| Crystal | Symmetry | Case | Method | Calculated band gap [eV] | experimental value |
|---|---|---|---|---|---|
| Cd₄CaSr₃Br₁₆ | - | 2D slab | HSE06 | 4.45 | - |
| Ta2NbN3 | R32 | - | WC | 0.00 | - |
| CoFeYB₂ | I4̄m2, no. 119 | - | revPBE | 0.00 | - |
| BaHCl | P4/nmm | (100) surface, 6.6 Å film | rSCAN | 3.74 | - |
| MgRuO3 | R3c | - | LDA | 0.00 | - |
| AgAu | - | (112̄0)-cut slab, t ≈ 7 Å, outermost Ag atoms replaced with Pt | rSCAN | 0.00 | - |
| γ-GaSe | - | 2D slab, N = 2 layers | GLLB-SC | 2.48 | GaSe (R3m): band gap 2.3 eV (film, doped, 3 layers, 77 K, Scanning tunnelling spectroscopy) |
| ordered Hf₀.₅Ti₀.₅O₂(001) slab | P2₁, no. 4 | slab thickness = 5.0 Å | PBEsol | 2.62 | Hf0.5Ti0.5O2 (orthorhombic, Pbcn): optical gap 3.42 eV (film, annealed, indirect allowed transition, XPS Hf:Ti 0.38:0.62, optical absorption) |
| Ga2AlPAs2 | Imm2 | - | HSE06@PBE | 1.74 | - |
| beta-GaS | P63/mmc | - | HSE06@PBE | 2.24 | band gap 2.5 eV |
| Cd5S2SeTe2 | R3m | - | PBEsol | 0.00 | - |
| TaCu₃Se₄ | P4̄3m, no. 215 | - | PBE0 | 3.33 | optical gap 2.35 eV (at an unstated temperature, by optical absorption) |
| InI | Cmcm, no. 63 | - | PBEsol | 0.81 | - |
| BiBa₃Na₃P₂ | P6̄, no. 174 | - | PBEsol | 0.49 | - |
| hcp Ag | P63/mmc | (11-20) surface, 8.6 Å film | PBE | 0.00 | bulk Ag (Fm-3m): band gap 0 eV (a metal, no gap) |
| In9Al2GaAs12 | Cm | - | HSE06+D3(BJ) | 0.47 | - |
| NiCu2Al | F-43m | (110) surface, 6.0 Å film | PBEsol | 0.00 | - |
| MoSeTe | Cm, no. 8 | - | HSE06@PBE | 1.04 | - |
| layered hexagonal AlN(0001) slab | - | slab thickness = 6.3 Å | LDA | 3.22 | bulk AlN (wurtzite, P63mc): band gap 6.2 eV (298 K) |
| Zn4SeS3 | Cm | - | optB86b-vdW | 1.40 | - |
| CdCO3 | Pnma | - | r2SCAN | 3.39 | - |
| FeB | Cmcm | (001) surface, 4.4 Å film | PBEsol | 0.00 | bulk FeB (Pnma): band gap 0 eV (a metal, no gap) |
| corundum-type In₂S₃(0001) slab | - | slab thickness = 11.9 Å | HSE06 | 1.74 | bulk In2S3 (I41/amd): band gap 2.1 eV |
| Al₃InAs₂Sb₂ | Pmm2, no. 25 | - | HSE06 | 1.08 | - |